Calculated properties

According to GW (G0W0 from PBE), rocksalt calcium sulfide (Fm-3m) (+1.6% equibiaxial strain in (111)) has a computed band gap of 4.0 eV. In the lab, unstrained CaS (NaCl type, Fm-3m) shows a band gap of 4.43 eV (single crystal, 2 K, indirect, X conduction band to Γ valence band).

According to PBEsol, tetragonal Bi1 Na1 (P4/mmm) has a computed band gap of 0.0 eV. Experimentally, Bi1 Na1 (P4/mmm) has a band gap of 0 eV (a metal, no gap).

At the r2SCAN level, rocksalt scandium monosulfide (Fm-3m) shows a computed band gap of 0.0 eV. In the lab, it shows a band gap of 0 eV (metallic, no gap).

At the HSE06@PBE level, C (Fd-3m) shows a computed band gap of 5.3 eV. When it is measured, the band gap is 5.5 eV (diamond, 298 K).

According to GW (G0W0 from PBEsol), zincblende boron phosphide has a computed band gap of 1.9 eV. As measured, it has a band gap of 2.1 eV (zincblende, 300 K).

According to GW (G0W0 from PBE), rocksalt strontium sulfide (Fm-3m) has a computed band gap of 3.9 eV. When it is measured, the band gap is 4.32 eV (an indirect gap, at an unstated temperature).

According to PBEsol, ceria (CeO2) (Fm-3m) (at 6 GPa) has a computed band gap of 2.0 eV. Measurements on CeO2 (Fm-3m) at ambient pressure find a band gap of 3.19 eV.

According to SCAN, trigonal Cu1 S2 Sc1 (P3m1) has a computed band gap of 1.1 eV. Measurements on Cu1 S2 Sc1 (P3m1) find a band gap of 2.05 eV (powder, diffuse reflection spectroscopy).